Calculated properties

When AgTe (Pnma) is measured, the band gap is 0.73 eV (orthorhombic). According to G0W0 from PBE, empressite (AgTe) (lattice parameters and atomic positions from r2SCAN+rVV10) has a theoretical least direct gap of 0.67 eV.
Experimentally, PbWO4 (I41/a) has a band gap of 3.9 eV (scheelite). At the PBE+D3 level, scheelite-type lead(II) tungstate (remark: D3 may have made this false) shows a theoretical least direct gap of 3.41 eV.
As measured, Sb2O3 (orthorhombic, Pccn) has an optical gap of 3.3 eV. At the vdW-DF-cx level, cubic diantimony trioxide shows a theoretical least direct gap of 3.26 eV.
Measurements on Cu2ZnGeSe4 (I-4) find a band gap of 1.38 eV (powder, diffuse reflectance). According to HLE17, kesterite CZGeSe (structure relaxed at the r²SCAN level) has a theoretical least direct gap of 0.44 eV.
Experiment gives Cu2ZnGeS4 (I-4) a band gap of 2.25 eV (single crystal, spectroscopic ellipsometry at room temperature). According to LAK, kesterite CZGeS (structure relaxed at the r²SCAN level) has a theoretical least direct gap of 1.28 eV.
At the G0W0 from HSE06 level, Pb₂NbO₂(SeO₃)₂Cl in P2₁, #4 (structure relaxed at the r²SCAN level) shows a theoretical least direct gap of 4.81 eV.
Experiment gives KI (Fm-3m) a band gap of 6.3 eV (rocksalt, 80 K, direct, Γ15(3/2)-Γ1 interband threshold, optical absorption). According to DD-r2SCANH with spin-orbit coupling, B1 potassium iodide (lattice parameters and atomic positions from r2SCAN+rVV10) has a theoretical least direct gap of 6.32 eV.
Measurements on CdTe (F-43m) find a band gap of 1.47 eV (zinc blende, 298 K). At the HSE06, corrected for spin-orbit coupling level, cubic cadmium(II) telluride shows a theoretical least direct gap of 1.19 eV.
At the rVV10 level, enargite-type copper(I) tetrathiophosphate shows a theoretical least direct gap of 0.77 eV.
At the r2SCANh level, terbium orthoferrite (TbFeO₃) in Pnma, #62 (remark: 4f levels left out) shows a theoretical least direct gap of 3.05 eV.
Experiment gives LiInS2 (Pna21) a band gap of 3.57 eV (298 K). According to G0W0 from PBE, beta-NaFeO2-type lithium indium disulfide (structure relaxed at the r²SCAN level) has a theoretical least direct gap of 3.63 eV.
As measured, KCl (Fm-3m) has a band gap of 8.5 eV (NaCl structure, approximate value). At the HSE level, rock-salt muriate of potash in Fm-3m, #225 shows a theoretical least direct gap of 6.41 eV.
As measured, Cu3N (Pm-3m) has a smallest direct gap of 2.15 eV (film, direct, activated reactive evaporation). According to rVV10, Cu3N in Pm-3m has a theoretical least direct gap of 0.84 eV.
As measured, SrTa2O6 (Pnma) has a band gap of 4.4 eV (orthorhombic). At the r2SCAN0 level, alpha-strontium metatantalate (structure relaxed at the r²SCAN level) shows a theoretical least direct gap of 5.95 eV.
According to HSEsol, Ca2Ge in Pnma has a theoretical least direct gap of 0.71 eV.
According to BLYP, TlAsSe₂ in P2₁/c, #14 (remark: it relaxed far from the starting structure) has a theoretical least direct gap of 1.29 eV.